Calculated properties

| Formula | Space group | System | Functional | Result | experiment |
|---|---|---|---|---|---|
| rhombohedral thallium cadmium fluoride (TlCdF3) | R3m, rhombohedral | - | r2SCAN meta-GGA | total magnetic moment per atom 0.0 μB per atom | - |
| orthorhombic AlGaPt | Cmm2, orthorhombic | - | r2SCAN meta-GGA | total magnetic moment per atom 0.0 μB per atom | - |
| tetragonal Pt2ScSn2Ta | I-42d, tetragonal | - | r2SCAN+rVV10 | total magnetic moment per atom 0.0 μB per atom | - |
| monoclinic LiNaO3Pb | C2/c, monoclinic | - | r2SCAN meta-GGA | total magnetic moment per atom 0.0 μB per atom | - |
| monoclinic BrInTe | P2_1/c, monoclinic | - | DFT (PBE) | computed direct gap Eg^dir 1.91 eV | - |
| rhombohedral Hg2MoSe2 | R3m, rhombohedral | - | r2SCAN+rVV10, harmonic | softest optical mode frequency at the Γ point (r2SCAN, negative for an unstable mode) 16 cm^-1; frequency of the top phonon branch at Γ at the r2SCAN level, ignoring LO-TO splitting 349 cm^-1; lowest r2SCAN vibrational frequency among modes that double the unit cell (negative for an imaginary mode) 10 cm^-1; most negative vibrational frequency with the r2SCAN meta-GGA (0 if all frequencies are real) 0 cm^-1; phonon cutoff frequency from r2SCAN 351 cm^-1; mean vibrational frequency from the r²SCAN functional 137 cm^-1 | - |
| cubic BrCuLa2 | Fm-3m, cubic | - | r2SCAN meta-GGA | maximum magnetic moment on an individual atom 0.25 Bohr magnetons; magnetization 0.13 T; modulus of the electron spin polarization P(EF) 10 %; E(lowest non-FM order) − E(FM) 2 meV per magnetic atom | - |
| tetragonal potassium permanganate (KMnO4) | I4_1/a, tetragonal | - | r2SCAN meta-GGA | total magnetic moment per atom 0.0 μB per atom | - |
| tetragonal Br4Fr2Pd | P4/mmm, tetragonal | - | r2SCAN+rVV10 | calculated density 4.83 g/cc; energy relative to the most stable decomposition products 25 meV/atom | - |
| TlFeCl4 | P21/m | - | r2SCAN+U+rVV10 | total magnetic moment per atom 0.0 μB per atom | - |
| hexagonal Hf3MnSb3Zr2 | P6_3/mcm, hexagonal | - | r2SCAN+rVV10 | heat of formation -0.5 eV/atom | - |
| orthorhombic ISY | Pmmn, orthorhombic | - | HSE06 hybrid DFT | computed band gap Eg 3.5 eV | - |
| CsCuF4 | P4/nmm | - | r2SCAN meta-GGA | volume per atom 16 Å³/atom | - |
| orthorhombic CrMg3N4 | Pmn2_1, orthorhombic | - | HSE06 hybrid DFT | computed band gap Eg 2.9 eV | - |
| La3Pt4Ge4 | P-4m2 | - | r2SCAN meta-GGA | total magnetic moment per atom 0.0 μB per atom | - |
| shandite-type Pb2Pd3Se2 | - | - | r2SCAN meta-GGA | heat of formation -0.5 eV/atom | - |
| hexagonal Mn3PRu3Si2 | P-62m, hexagonal | - | r2SCAN meta-GGA | heat of formation -0.6 eV/atom | - |
| rhombohedral AuF2Rb | R-3m, rhombohedral | - | r2SCAN meta-GGA | calculated density 5.15 g/cc; crystal binding energy relative to isolated atoms 3.31 eV/atom | - |
| NaCuMn2S3 | Fmmm | - | DFT (PBE) | total magnetic moment per atom 0.0 μB per atom | - |
| orthorhombic CsLuTe3Zn | Cmcm, orthorhombic | - | HSE06 hybrid DFT | computed direct gap Eg^dir 2.13 eV | - |
| tetragonal CaO4Tc | I4_1/a, tetragonal | - | r2SCAN meta-GGA | heat of formation -2.3 eV/atom | - |
| rhombohedral Cl12Sc7 | R3, rhombohedral | - | r2SCAN meta-GGA | transport spin polarization for the optimal current direction 0.0 %; maximum altermagnetic spin splitting 0.00 eV; average altermagnetic (AM) splitting of opposite-spin bands 0.000 eV | - |
| tetragonal FMnO | P4_12_12, tetragonal | transition: Curie | r2SCAN+U fit to orders | mean-field estimate of the Curie point from Jij fitted to spin-configuration energies 182 K; Curie-Weiss temperature from energy mapping 182 K; magnon bandwidth W from a fit to the energies of magnetic configurations 36 meV; spin wave stiffness coefficient from exchange constants fitted to spin configurations 43 meV Å² | - |
| orthorhombic Al2BeO6V | Pna2_1, orthorhombic | - | r2SCAN+U | volume per atom 9 Å³/atom | - |
| hexagonal GdIrSn | P-62m, hexagonal | - | DFT (PBE) | calculated density 11.89 g/cc; energy relative to the most stable decomposition products -126 meV/atom; crystal binding energy relative to isolated atoms 5.55 eV/atom; N(EF) 0.80 per eV per atom | - |
| cubic CaLu2Se4 | Fd-3m, cubic | - | r2SCAN+rVV10 | heat of formation -2.1 eV/atom | - |
| LiAuI4 | P21/m | - | r2SCAN+D4 | total magnetic moment per atom 0.0 μB per atom | - |
| rhombohedral GdN2Nb | R-3m, rhombohedral | - | r2SCAN meta-GGA | incompressibility 235 GPa | - |
| FeP2O6 | C2/c | - | r2SCAN+U | volume per atom 12 Å³/atom | volume 12.09 Å³/atom (295 K, diffraction) |
| monoclinic O9Ta7V2 | C2, monoclinic | - | DFT (PBE) | heat of formation -2.0 eV/atom | - |
| hexagonal MoN2Sr | P6_3/mmc, hexagonal | - | DFT (PBE) | heat of formation -0.6 eV/atom | - |
| monoclinic HNaO3Si | P2_1, monoclinic | - | HSE06 hybrid DFT | computed direct gap Eg^dir 6.47 eV | - |